DFT results

Experiment gives Mn2As (P4/nmm) a = 3.78, c = 6.28 Å (tetragonal Cu2Sb-type). According to r²SCAN, Mn2As (P4/nmm) has a density of 6.518 g/cm^3, a mean nearest-neighbour (NN) spacing of 2.584 Å, an a of 3.797 Å, a cell length c of 6.530 Å and an average Mn-site bond length (first coordination sphere) of 2.744 Å.
At the rev-vdW-DF2 level, PbSiP2 (R3m) shows a density of 4.698 g/cm^3, a mean nearest-neighbour (NN) spacing of 2.356 Å, an a of 3.760 Å, a cell length c of 25.74 Å and an average P-site bond length (first coordination sphere) of 2.325 Å.
When Ta2N (P-31m) is measured, a = 5.285, c = 4.919 Å. When Ta2N (P63/mmc) is measured, the density is 15.6 g/cm³ (300 K, bulk material). According to GGA-PBEsol, Ta2N (P-31m) has a density of 15.86 g/cm^3, a mean nearest-neighbour (NN) spacing of 2.139 Å, an a of 5.267 Å, a cell length c of 4.916 Å and a mean bond length between the Ta site and its 3 nearest neighbours of 2.146 Å.
At the GGA-PBEsol level, TlBGaAl2As5 (R3m) shows a density of 5.326 g/cm^3, a mean nearest-neighbour (NN) spacing of 2.370 Å, an a of 3.952 Å, a cell length c of 49.34 Å and a mean bond length between the Tl site and its 4 nearest neighbours of 2.604 Å.
According to GGA-PBEsol, ordered Hf0.5Zr0.5SiO4 (C222) has a density of 5.582 g/cm^3, a mean nearest-neighbour (NN) spacing of 1.827 Å, an a of 5.243 Å, a unit-cell parameter b of 9.823 Å, a cell length c of 5.243 Å and a mean bond length between the Si site and its 6 nearest neighbours of 1.831 Å.
At the GGA-PBEsol level, IrCoNiAl3 (P4mm) shows a density of 8.873 g/cm^3, a mean nearest-neighbour (NN) spacing of 2.491 Å, an a of 2.920 Å, a cell length c of 8.576 Å and a mean bond length between the Co site and its 14 nearest neighbours of 2.653 Å.
At the GGA-PBE level, ordered ZnS0.5Se0.5 (F-43m) shows a density of 4.593 g/cm^3, a mean nearest-neighbour (NN) spacing of 2.396 Å and an a of 11.18 Å.
As measured, ZnGeAs2 (I-42d) has a density of 5.26 g/cm³ (298 K, pycnometry). According to GGA-PBEsol, ZnGeAs2 (P-4m2) has a density of 5.325 g/cm^3, a mean nearest-neighbour (NN) spacing of 2.429 Å, an a of 3.983 Å, a cell length c of 5.658 Å and a shortest interatomic distance involving Zn of 2.415 Å.
According to GGA-PBEsol, ordered Si0.5Sn0.5 (Cc) has a density of 4.613 g/cm^3, a mean nearest-neighbour (NN) spacing of 2.470 Å, an a of 12.63 Å, a unit-cell parameter b of 7.276 Å, a cell length c of 6.903 Å and a conventional unit cell angle β of 90.21 deg.
At the GGA-PBE level, Ge3Pb2C3 (P3m1) shows a density of 7.889 g/cm^3, a mean nearest-neighbour (NN) spacing of 2.098 Å, an a of 3.298 Å, a cell length c of 14.93 Å and an average Pb-site bond length (first coordination sphere) of 2.380 Å.
According to PBE+D3(BJ), ordered ZrSe0.5Te1.5 (P-3m1) (P-3m1 order with 20% unlike pairs) has a density of 6.371 g/cm^3, a mean nearest-neighbour (NN) spacing of 2.834 Å, an a of 3.819 Å and a cell length c of 26.59 Å.
Experiment gives TiO2 (rutile, P42/mnm) a density of 4.26 g/cm³ (specific gravity). At the GGA-PBEsol level, TiO2 (P3221) shows a density of 2.243 g/cm^3, a mean nearest-neighbour (NN) spacing of 1.808 Å, an a of 5.713 Å, a cell length c of 6.274 Å and a mean bond length between the Ti site and its 4 nearest neighbours of 1.808 Å.
According to DFT-LDA, Sn4In (Ccce) has a density of 7.303 g/cm^3, a mean nearest-neighbour (NN) spacing of 2.955 Å, an a of 6.443 Å, a unit-cell parameter b of 12.26 Å, a cell length c of 6.791 Å and a mean bond length between the In site and its 8 nearest neighbours of 3.068 Å.
At the PBE+D3(BJ) level, ZnTiO2Cl2 (Pmm2) shows a density of 3.584 g/cm^3, a mean nearest-neighbour (NN) spacing of 2.094 Å, an a of 3.341 Å, a unit-cell parameter b of 3.717 Å, a cell length c of 8.062 Å and a mean bond length between the Zn site and its 6 nearest neighbours of 2.273 Å.
According to GGA-PBEsol, Ti3AlO6 (R3) has a density of 4.504 g/cm^3, a mean nearest-neighbour (NN) spacing of 1.937 Å, an a of 4.991 Å, a cell length c of 13.66 Å and a mean bond length between the Al site and its 6 nearest neighbours of 1.919 Å.
According to GGA-PBEsol, ordered PbGe0.5Si0.5O4 (Cmm2) has a density of 7.981 g/cm^3, a mean nearest-neighbour (NN) spacing of 1.892 Å, an a of 6.533 Å, a unit-cell parameter b of 6.560 Å, a cell length c of 6.245 Å and a mean bond length between the Pb site and its 6 nearest neighbours of 2.149 Å.